{"formula": "pyrite-type platinum diantimonide", "sg": "Pa-3", "xc": "optB86b-vdW", "average volume per atom [Å³/atom]": 23, "measured": "volume 22.28 Å³/atom (diffraction)"}
{"formula": "Th3P4-type La3Se4", "xc": "HSE06", "average volume per atom [Å³/atom]": 27, "measured": "volume 26.56 Å³/atom (diffraction)"}